Computed values

r2SCAN+U gives NbCuO₃F (space group P1̄) a calculated direct gap Eg^dir of 2.62 eV.
HSE06 predicts that SnZrTe₄ (space group Cmc2₁) has a calculated direct gap Eg^dir of 0.56 eV.
In the lab, Mg2GeO4 (spinel, Fd-3m) shows an optical gap of 5.1 eV (film, spectroscopic ellipsometry). r2SCAN+rVV10 gives Mg₂GeO₄ (space group Pnma) a calculated direct gap Eg^dir of 4.33 eV.
HSE06 predicts that BaRb₂O₂ (space group Pbcn) has a calculated direct gap Eg^dir of 2.62 eV.
HSE06 predicts that MoYN₃ (space group C2/c) has a calculated direct gap Eg^dir of 3.20 eV and a calculated band gap including spin-orbit coupling of 2.98 eV.
HSE06 gives Na₃SbO₄ (space group P2/c) a calculated direct gap Eg^dir of 4.15 eV.
r2SCANh gives V3MoO6 (space group R3) a calculated direct gap Eg^dir of 1.21 eV, a D_calc of 5.52 g/cm3 and a formation energy with respect to competing phases of 18 meV/atom.
As measured, K3Ta3O6(BO3)2 (P-62m) has an optical gap of 4.2 eV (at an unstated temperature), a band gap of 4.2 eV (powder) and a density of 5.61 g/cm³ (single crystal, measured density). r2SCANh gives K3Ta3O6(BO3)2 (space group P-62m) a calculated direct gap Eg^dir of 4.20 eV, a calculated band gap including spin-orbit coupling of 4.06 eV, a D_calc of 5.58 g/cm3 and a formation energy with respect to competing phases of -16 meV/atom.